Calculated properties

| crystal | symmetry | system | method | remark | result | experiment |
|---|---|---|---|---|---|---|
| SrZn2 intermetallic | I41/amd | - | r²SCAN | - | formation energy -0.25 eV per atom | - |
| LaTiPt2Al intermetallic | I-4m2 | in the SrTiPt2Al lattice | r²SCAN | - | phonon-limited resistivity at 300 K 81.4 μΩ cm | - |
| L10 NiFe | P4/mmm | - | r²SCAN | - | volume 11.2 Å³ per atom | volume = 11.49 Å³/atom (diffraction) |
| francium silver sulfide (FrAgS) | Cmcm | - | PBEsol | - | static dielectric constant 8.0 | - |
| vanadium titanium carbide (VTi3C4) | Cmmm | - | PBEsol | - | elastic Debye temperature 968.0 K | - |
| hafnium tin sulfide (HfSn2S6) | R-3 | under 1 GPa pressure | HSE06+D3(BJ) | - | volume 21.3 Å³ per atom | - |
| Be2Zn3SSe4 | R3m | - | OFR2 | - | electron effective mass 0.19 electron masses | - |
| SrCa3Rh6Zn2 intermetallic | R3m | - | r²SCAN | - | density 7.354 g/cm³; mean distance to the nearest neighbour 2.747 Å; lattice constant a 5.472 Å; lattice constant c 24.97 Å; mean distance from Sr to its 16 nearest neighbours 3.184 Å; mean distance from Ca to its 16 nearest neighbours 3.167 Å | - |
| hafnium platinum silicide (HfPtSi) | F-43m | - | PET-MAD-S 1.6 (machine-learned potential) | - | shear modulus (Hill average) 67.31 GPa; Young's modulus (Hill average) 178.9 GPa; elastic constant C11 245.4 GPa; elastic constant C12 138.2 GPa; elastic constant C44 78.38 GPa; Poisson's ratio (Hill average) 0.329 | - |
| MgScPt intermetallic | Cmcm | - | r2SCAN+SOC | - | volume 18.6 Å³ per atom | - |
| PtSeTe | P21/m | - | LDA | - | calculated band gap 0.00 eV | - |
| magnesium beryllium cadmium telluride (MgBe4CdTe6) | P3 | - | optPBE-vdW | - | calculated band gap 2.15 eV | - |
| K2NiF4-type C2S | - | +3% biaxial strain in (100), no Poisson relaxation | PBEsol | - | calculated smallest direct gap 4.984 eV | - |
| Ti4WMo3C4 | R3m | - | PBEsol | - | density of states within about 0.4 eV of the Fermi level 0.722 states/eV per atom | - |
| CaAl2O4 (monocalcium aluminate) | P21/m | -1.2% uniaxial deformation along [100] | rigid-ion Morse (force field) | - | volume 10.2 Å³ per atom | unstrained CaAl2O4 (P21/c): volume = 12.73 Å³/atom (diffraction) |
| Ti3WPt2 intermetallic | P4/mmm | - | HSE06 | - | density of states within about 0.2 eV of the Fermi level 0.572 states/eV per atom | - |
| TlNaCdSnS4 | I-4 | - | HSE06 | - | calculated band gap 2.97 eV | - |
| Heusler HfCo2Ga | - | -3% uniaxial deformation along [111] | HSE06 | - | magnetic moment 0.70 μB per atom | unstrained HfCo2Ga (Fm-3m): saturation moment per atom = 0.15 μB |
| MgCN2 (magnesium cyanamide) | Pnma | - | r²SCAN | - | lowest optical phonon at the zone centre (negative if imaginary) 113.0 cm⁻¹; mean lattice thermal conductivity at 300 K 13.13 W/(m K); mean lattice thermal conductivity at 300 K with a single isotope of each element 13.58 W/(m K) | - |
| SnPtS2TeSe | C2/m | -1.2% uniaxial deformation along [010] | r2SCAN+D3(BJ) | - | volume 24.1 Å³ per atom | - |
| calcium silver boride (CaAg3B) | P-6m2 | - | r²SCAN | - | resistivity times mean free path, ρλ (along c) 8.127 10⁻¹⁶ Ω m² | - |
| MgCdZn2Se2S2 | C2 | (001) in-plane biaxial strain of -0.75% | MACE-MPA-0 (machine-learned potential) | - | volume 24.0 Å³ per atom | - |
| SnCGeSi5 | Pmm2 | +6.75% shear deformation between [001] and [010] | HSE06 | - | density of states within about 0.2 eV of the Fermi level 0.055 states/eV per atom; energy relative to the unstrained cell 20.58 meV/atom; shear stress 5.109 GPa | - |
| niobium telluride (Nb3Te2) | I4/mmm | (001) in-plane biaxial strain of -2% | r2SCAN+D3(BJ) | - | strain normal to the (001) plane 1.342 % | - |
| strontium titanium nitride (SrTiN2) | I-42d | - | PET-OMat-S (machine-learned potential) | - | shear modulus (Hill average) 32.53 GPa; Young's modulus (Hill average) 87.68 GPa; elastic constant C11 200.7 GPa; elastic constant C12 69.59 GPa; elastic constant C13 86.15 GPa; elastic constant C33 83.99 GPa | - |
| GaBrCl2 | P1 | - | r2SCAN+D3(BJ) | - | lowest optical phonon at the zone centre (negative if imaginary) 78.07 cm⁻¹ | - |
| manganese iron zinc nitride (MnFe2ZnN) | P4/mmm | (110) in-plane biaxial strain of +2% | r²SCAN | doubtful: two programs disagree under PBEsol | longest distance from N to its first shell of neighbours 2.049 Å | - |
| AlPS4 (aluminum thiophosphate) | I-4 | -3% biaxial strain in (001), no Poisson relaxation | HSE06 | - | calculated band gap 3.35 eV | - |
| CaY2Ag2Au | I4mm | - | optB88-vdW | - | volume 23.5 Å³ per atom | - |
| CdAg | P4/nmm | - | LDA | - | formation energy -0.05 eV per atom | CdAg (Pm-3m): formation enthalpy = -18 kJ/mol, or -0.093 eV/atom |
| scandium vanadium nitride (ScV3N4) | Cmmm | - | PBEsol | - | elastic Debye temperature 896.1 K | - |
| ZnGaAsS | R3m | (0001) in-plane biaxial strain of +1.5% | r²SCAN | - | lattice constant a 3.980 Å; lattice constant c 19.02 Å; density 4.621 g/cm³; mean distance to the nearest neighbour 2.388 Å; shortest distance from As to its first shell of neighbours 2.430 Å; longest distance from As to its first shell of neighbours 2.430 Å | - |